- GaAl3P4 (P-43m), Cd on Ga's site: r²SCAN, against HSE06's band edges donor ionization energy 2.15 eV, acceptor charge transition level referenced to the VBM 0.24 eV, ionization energy of the deepest defect level, measured from the nearer band edge 0.24 eV
- Ga5Ag3La2 (P-4m2, tetragonal): GGA-PBEsol bulk modulus B 86 GPa
- GaY2S (Cmcm, orthorhombic), neutral Va_Ga: r²SCAN change in net magnetic moment per vacancy 0.00 μB
- CdK3B5O10 (P2_1/c, monoclinic): r²SCAN atomic volume 13.5 Å^3/atom; vs experiment: volume 13.75 Å³/atom (296 K, diffraction)
- Al4NiSr (Pmma, orthorhombic): r²SCAN atomic volume 19.0 Å^3/atom
- hexagonal lithium zinc antimonide: r²SCAN shear modulus 32 GPa, Young's modulus of elasticity 78 GPa
- Sn2Ni4Sr (I4/mcm, tetragonal): DFT-LDA volumetric mass density 8.27 g/cm³, energy relative to the most stable decomposition products -17 meV atom⁻¹, D(EF) 0.64 per eV per atom
- TiCrTe5 (P2_1/m, monoclinic): r²SCAN+rVV10 site magnetic moment (max.) 3.08 μB, μ_0M_s 0.00 T, abs(P(EF)) 0.00 %, E(lowest non-FM order) − E(FM) -6 meV per magnetic atom
- Ni4Co25 (I-43m, cubic), palladium dissolved at low concentration: r²SCAN E_sol(Pd) -0.35 eV, Pd solution enthalpy at saturation -0.31 eV, volume change per Pd solute atom 3.7 Å^3
- NiLaSi2(150) slab (Cmcm, orthorhombic), no spin: r²SCAN WF 3.71 eV
- Ga2Ta3Zr2Ge2 (P2_1/c, monoclinic): r²SCAN net magnetization 0.00 Bohr magnetons per atom
- Au4U(110) slab (I4/m, tetragonal): r²SCAN non-dissociative H2O adsorption energy with the r2SCAN functional -0.65 eV
- Pd5Ga3 (Pbam), (201) surface: RPBE (remark: on (201), with the saddle 0.54 eV below the gas) dissociative adsorption barrier of gas-phase O2 (RPBE) 0.00 eV
- Al2V5C3 (R-3m, rhombohedral), He_i: r²SCAN change in total magnetic moment of the cell on adding one He atom 0.00 μB
- AlCdSbS (Pca2_1, orthorhombic): HSE calculated minimum direct band gap 1.87 eV, bandgap calculated with spin–orbit coupling (SOC) 1.74 eV
- HgLa3 (P6_3/mmc, hexagonal): GGA-PBEsol volumetric mass density 8.63 g/cm³, energy relative to the most stable decomposition products 47 meV atom⁻¹, D(EF) 1.29 per eV per atom
- Zr4O (Pm-3m, cubic): r²SCAN volumetric mass density 6.72 g/cm³, cohesive energy (E_coh) 6.30 eV per atom, D(EF) 0.662 per eV per atom
- MgSnN2 (magnesium tin nitride) (Pna2_1, orthorhombic): r²SCAN+rVV10 E_f -0.56 eV per atom
- MgCs2F4 (I4/mmm, tetragonal): TDDFT on the F centre (PBE0, in an embedded cluster) TDDFT ⟨E_abs⟩ of the F center 2.99 eV, TD-DFT energy of the lowest component of the F-centre absorption band 2.929 eV, F-centre absorption band splitting by time-dependent density functional theory 0.09 eV
- RuZn7Cd24O32 (Cm, monoclinic): r²SCAN atomic volume 15.2 Å^3/atom
- Zn7CaTe8O32(100) slab (C2, monoclinic): r²SCAN surface energy γ 1.56 J m-2
- ZnBeTe2 (I-42d): r²SCAN+rVV10, for its lowest face surface formation energy per unit area 0.50 J m-2, E_vac − E_VBM for this surface 5.47 eV
- Ta4N5(001) slab (I4/m, tetragonal): r²SCAN non-dissociative H2O adsorption energy with the r2SCAN functional -0.85 eV
- PrPtBi (F-43m): r²SCAN+rVV10 bulk modulus B 93 GPa